First-principles data

PBEsol run on VB2 (space group P6/mmm, no. 191), on the lattice of TaB2 finished: elastic stiffness coefficient c13 = 37.22 GPa, elastic stiffness coefficient c33 = 232.7 GPa, elastic stiffness coefficient c44 = 116.5 GPa, Drude plasma energy ħω_p averaged over directions = 5.285 eV, ħω_p,ab = 4.988 eV, c-axis Drude plasma frequency = 5.834 eV
PBEsol run on MoH2 (space group I4/mmm, no. 139), on the lattice of TiH2 finished: elastic stiffness coefficient c13 = 171.3 GPa, elastic stiffness coefficient c33 = 345.6 GPa, elastic stiffness coefficient c44 = 92.58 GPa, Drude plasma energy ħω_p averaged over directions = 7.273 eV, ħω_p,ab = 7.493 eV, c-axis Drude plasma frequency = 6.811 eV
r2SCAN run on NiCuAl (space group P3m1, no. 156) finished: elastic stiffness coefficient c13 = 93.32 GPa, elastic stiffness coefficient c33 = 308.8 GPa, elastic stiffness coefficient c44 = 57.75 GPa, Drude plasma energy ħω_p averaged over directions = 6.023 eV, ħω_p,ab = 5.453 eV, c-axis Drude plasma frequency = 7.026 eV
PBEsol run on wurtzite AlN, at 1.5 GPa finished: elastic stiffness coefficient c13 = 113.0 GPa, elastic stiffness coefficient c33 = 361.9 GPa, elastic stiffness coefficient c44 = 111.2 GPa, VRH Poisson's ratio = 0.259, longitudinal sound velocity vl (polycrystalline) = 10.59 km/s, vt (polycrystal) = 6.042 km/s; vs measured: AlN (P63mc) at ambient pressure: C13 = 100 GPa, C33 = 390 GPa, Poisson's ratio = 0.25 (ceramic, 298 K), longitudinal speed of sound = 11.27 km/s, transverse speed of sound = 6360 m/s; AlN (hexagonal, P63mc) at ambient pressure: C44 = 118 GPa (single crystal, 298 K)
PBEsol run on TaVN (space group P3m1, no. 156) finished: elastic stiffness coefficient c13 = 178.0 GPa, elastic stiffness coefficient c33 = 458.4 GPa, elastic stiffness coefficient c44 = 115.2 GPa, Drude plasma energy ħω_p averaged over directions = 5.105 eV, ħω_p,ab = 4.931 eV, c-axis Drude plasma frequency = 5.436 eV
PBEsol run on hcp Re, at 8 GPa finished: elastic stiffness coefficient c13 = 268.1 GPa, elastic stiffness coefficient c33 = 768.7 GPa, elastic stiffness coefficient c44 = 181.5 GPa, VRH Poisson's ratio = 0.305, longitudinal sound velocity vl (polycrystalline) = 5.678 km/s, vt (polycrystal) = 3.008 km/s; vs measured: Re (P63/mmc) at ambient pressure: C13 = 206 GPa (single crystal, 298 K, adiabatic), C44 = 162.5 GPa (single crystal, 298 K, adiabatic), Poisson's ratio = 0.3, transverse speed of sound = 2.89 km/s (polycrystal); Re (hcp, P63/mmc) at ambient pressure: longitudinal speed of sound = 5360 m/s (293 K); Re (hexagonal, P63/mmc) at ambient pressure: C33 = 717 GPa (single crystal, 293 K, ultrasonic)
PBEsol run on AlYO3 (space group P3m1, no. 156) finished: elastic stiffness coefficient c13 = 64.76 GPa, elastic stiffness coefficient c33 = 77.76 GPa, elastic stiffness coefficient c44 = 56.11 GPa, VRH Poisson's ratio = 0.349, longitudinal sound velocity vl (polycrystalline) = 5.652 km/s, vt (polycrystal) = 2.723 km/s; vs measured: AlYO3 (Pnma): longitudinal speed of sound = 8.13 km/s (at room temperature, from the elastic moduli and density); AlYO3 (perovskite structure, Pnma): transverse speed of sound = 4.57 km/s (polycrystal)
PBEsol run on stishovite (SiO2) (space group P42/mnm, no. 136), at 16 GPa finished: elastic stiffness coefficient c13 = 229.0 GPa, elastic stiffness coefficient c33 = 802.2 GPa, elastic stiffness coefficient c44 = 270.1 GPa, VRH Poisson's ratio = 0.245, longitudinal sound velocity vl (polycrystalline) = 12.28 km/s, vt (polycrystal) = 7.140 km/s; vs measured: SiO2 (P42/mnm) at ambient pressure: Poisson's ratio = 0.204 (ultrasonic sound velocities); SiO2 (stishovite (rutile structure), P42/mnm) at ambient pressure: C13 = 203 GPa (298 K), C33 = 776 GPa (298 K), C44 = 252 GPa (298 K); SiO2 (stishovite, P42/mnm) at ambient pressure: longitudinal speed of sound = 11.92 km/s (300 K), transverse speed of sound = 7.16 km/s (300 K)
PBEsol run on TiTaCN (space group P4/mmm, no. 123) finished: elastic stiffness coefficient c13 = 115.2 GPa, elastic stiffness coefficient c33 = 723.6 GPa, elastic stiffness coefficient c44 = 170.5 GPa, VRH Poisson's ratio = 0.231, longitudinal sound velocity vl (polycrystalline) = 7.615 km/s, vt (polycrystal) = 4.504 km/s
PBEsol run on rutile SnO2, -1.6% biaxial strain in the (001) plane finished: elastic stiffness coefficient c13 = 160.8 GPa, elastic stiffness coefficient c33 = 404.0 GPa, elastic stiffness coefficient c44 = 95.29 GPa, energy relative to the unstrained structure = 6.055 meV per atom, mean biaxial stress (tension positive) = -4.841 GPa, VRH Poisson's ratio = 0.319; vs measured: unstrained SnO2 (P42/mnm): C13 = 155.5 GPa (single crystal), C33 = 449 GPa (single crystal, ultrasonic pulse superposition), C44 = 103.7 GPa (single crystal), Poisson's ratio = 0.29 (298 K)
PBEsol run on wurtzite BeTe (space group P63mc) finished: elastic stiffness coefficient c13 = 23.57 GPa, elastic stiffness coefficient c33 = 139.5 GPa, elastic stiffness coefficient c44 = 33.60 GPa, VRH Poisson's ratio = 0.225, longitudinal sound velocity vl (polycrystalline) = 4.729 km/s, vt (polycrystal) = 2.818 km/s
PBEsol run on ordered Al0.25Sc0.25In0.5N (space group R-3m, no. 166) finished: elastic stiffness coefficient c13 = 99.68 GPa, elastic stiffness coefficient c33 = 407.8 GPa, elastic stiffness coefficient c44 = 101.0 GPa, VRH Poisson's ratio = 0.259, longitudinal sound velocity vl (polycrystalline) = 7.359 km/s, vt (polycrystal) = 4.196 km/s
PBEsol run on Ni3Pd (space group P63/mmc) finished: elastic stiffness coefficient c13 = 152.0 GPa, elastic stiffness coefficient c33 = 351.1 GPa, elastic stiffness coefficient c44 = 52.56 GPa, highest spin moment of any atom = 0.728 μB, VRH Poisson's ratio = 0.355, longitudinal sound velocity vl (polycrystalline) = 5.530 km/s
PBEsol run on RuCuTi2 (space group P4/mmm, no. 123) finished: elastic stiffness coefficient c13 = 144.4 GPa, elastic stiffness coefficient c33 = 215.1 GPa, elastic stiffness coefficient c44 = 70.58 GPa, VRH Poisson's ratio = 0.338, longitudinal sound velocity vl (polycrystalline) = 5.915 km/s, vt (polycrystal) = 2.928 km/s
r2SCAN run on HfMoN (space group P3m1, no. 156) finished: elastic stiffness coefficient c13 = 150.1 GPa, elastic stiffness coefficient c33 = 446.6 GPa, elastic stiffness coefficient c44 = 103.8 GPa, Drude plasma energy ħω_p averaged over directions = 4.600 eV, ħω_p,ab = 4.482 eV, c-axis Drude plasma frequency = 4.829 eV
r2SCAN run on Ru2RhAg (space group P3m1, no. 156) finished: elastic stiffness coefficient c13 = 113.2 GPa, elastic stiffness coefficient c33 = 352.1 GPa, elastic stiffness coefficient c44 = 57.70 GPa, Drude plasma energy ħω_p averaged over directions = 6.855 eV, ħω_p,ab = 7.595 eV, c-axis Drude plasma frequency = 5.059 eV